{"compound": "VWS2Te2", "space_group": "P3m1", "method": "r²SCAN+rVV10+SOC", "net magnetic moment μ [μ_B/atom]": 0.17}
{"compound": "MgVBr4", "space_group": "P2/m", "method": "SCAN0", "net magnetic moment μ [μ_B/atom]": 0.50}
{"compound": "LiFeI4", "space_group": "I-4", "method": "r2SCAN", "remark": "not the ground state", "net magnetic moment μ [μ_B/atom]": 0.83}
{"compound": "tetragonal Zn3Y2Mn", "space_group": "P4/mmm", "method": "AM05", "net magnetic moment μ [μ_B/atom]": 0.51}
{"compound": "tetragonal SrCr2C2", "space_group": "I4/mmm", "system": "(001)-plane biaxial strain: +1%, cell clamped out of plane", "method": "vdW-DF-cx", "net magnetic moment μ [μ_B/atom]": 0.00}
{"compound": "tetragonal ordered Mo0.5W2.5Co", "space_group": "P-4m2", "method": "HSE12s", "net magnetic moment μ [μ_B/atom]": 0.74}
{"compound": "tetragonal LaFeMnSi2", "space_group": "I-4m2", "method": "PBEsol", "net magnetic moment μ [μ_B/atom]": 0.51}
{"compound": "MnSeF", "space_group": "P3m1", "system": "+2.25% shear strain between [11-20] and [1-100]", "method": "HSE06", "net magnetic moment μ [μ_B/atom]": 1.33}
{"compound": "Sr2CuAgF8", "space_group": "Fmmm", "method": "SOGGA", "net magnetic moment μ [μ_B/atom]": 0.00}
{"compound": "cubic Ba2IrNiO6", "space_group": "Fm-3m", "method": "PBEsol", "net magnetic moment μ [μ_B/atom]": 0.49}
{"compound": "CuAl2-type FeSn2", "method": "PBEsol", "remark": "not the ground state", "net magnetic moment μ [μ_B/atom]": 0.46}
{"compound": "B2 CoFe", "system": "(110)-plane biaxial strain: +2.4%, cell clamped out of plane", "method": "r²SCAN+rVV10", "net magnetic moment μ [μ_B/atom]": 2.43, "observed": "unstrained CoFe (Pm-3m): saturation moment per atom 2.4 μB (nearly complete atomic order)"}
{"compound": "tetragonal Sc2CrN3", "space_group": "I4/mmm", "system": "constrained to the Sc2TiN3 lattice", "method": "vdW-DF-C09", "net magnetic moment μ [μ_B/atom]": 0.46}
{"compound": "trigonal AcCuSeO6", "space_group": "P312", "system": "constrained to the AcCuTeO6 lattice", "method": "r²SCAN+rVV10", "net magnetic moment μ [μ_B/atom]": 0.22}
{"compound": "cubic ScZrNi2", "space_group": "Fm-3m", "system": "constrained to the ScZrRu2 lattice", "method": "r2SCAN", "net magnetic moment μ [μ_B/atom]": 0.00}
{"compound": "tetragonal Cu2SiO4", "space_group": "I-42d", "method": "PBEsol", "net magnetic moment μ [μ_B/atom]": 0.18}
{"compound": "rhombohedral Ba3Mn2O8", "space_group": "R-3m", "method": "r²SCAN+rVV10", "net magnetic moment μ [μ_B/atom]": 0.31}
{"compound": "Cu3Au-type Mn3Ge", "system": "+2.4% [001] uniaxial strain", "method": "SCAN+rVV10", "net magnetic moment μ [μ_B/atom]": 2.23, "observed": "unstrained Mn3Ge (D0_22, I4/mmm): saturation moment per atom 0.23 μB (298 K, composition Mn3.4Ge)"}
{"compound": "SrMnRhAs2", "space_group": "F222", "method": "PBEsol", "net magnetic moment μ [μ_B/atom]": 0.00}
{"compound": "hexagonal PtNi5", "space_group": "P-6m2", "system": "constrained to the CoNi5 lattice", "method": "PBEsol", "net magnetic moment μ [μ_B/atom]": 0.57}
{"compound": "orthorhombic Ca2MnAg3Ge4", "space_group": "C222", "method": "LDA", "net magnetic moment μ [μ_B/atom]": 0.35}
{"compound": "tetragonal MnPt8", "space_group": "I4/mmm", "method": "r²SCAN+rVV10", "net magnetic moment μ [μ_B/atom]": 0.59}
{"compound": "tetragonal Fe2CuAl3", "space_group": "P4/mmm", "method": "PBEsol", "net magnetic moment μ [μ_B/atom]": 0.06}
{"compound": "monoclinic Ti2CrMn2Fe", "space_group": "C2/m", "method": "EV93", "remark": "doubtful", "net magnetic moment μ [μ_B/atom]": 0.51}
{"compound": "cubic MnFe2Ge", "space_group": "Fm-3m", "method": "WC", "net magnetic moment μ [μ_B/atom]": 0.76, "observed": "MnFe2Ge (hexagonal DO19, P63/mmc): saturation moment per atom 1.212 μB (5 K, vibrating sample magnetometry)"}
{"compound": "trigonal MoVS2Se2", "space_group": "P3m1", "system": "under 1 GPa", "method": "LDA", "net magnetic moment μ [μ_B/atom]": 0.08}
{"compound": "tetragonal FeRh3AlGa", "space_group": "I4/mmm", "method": "r2SCAN", "net magnetic moment μ [μ_B/atom]": 0.73}
{"compound": "MnCoNiZn", "space_group": "F-43m", "method": "MS-PBEl", "net magnetic moment μ [μ_B/atom]": 1.14}
{"compound": "tetragonal KCoO2", "space_group": "P4/nmm", "system": "(001) plane strained biaxially by +1%", "method": "LDA", "remark": "not the ground state", "net magnetic moment μ [μ_B/atom]": 1.00}
{"compound": "full-Heusler TiCo2Ga", "system": "(001)-plane biaxial strain: +4.5%, cell clamped out of plane", "method": "r²SCAN-L", "net magnetic moment μ [μ_B/atom]": 0.26, "observed": "unstrained TiCo2Ga (Fm-3m): saturation moment per atom 0.1875 μB"}
{"compound": "trigonal TiMnTe4", "space_group": "P-3m1", "system": "under 1 GPa", "method": "rVV10", "net magnetic moment μ [μ_B/atom]": 0.46}
{"compound": "rhombohedral La6IrO12", "space_group": "R-3", "system": "+2.4% strain along [0001], no Poisson relaxation", "method": "r²SCANh", "net magnetic moment μ [μ_B/atom]": 0.16}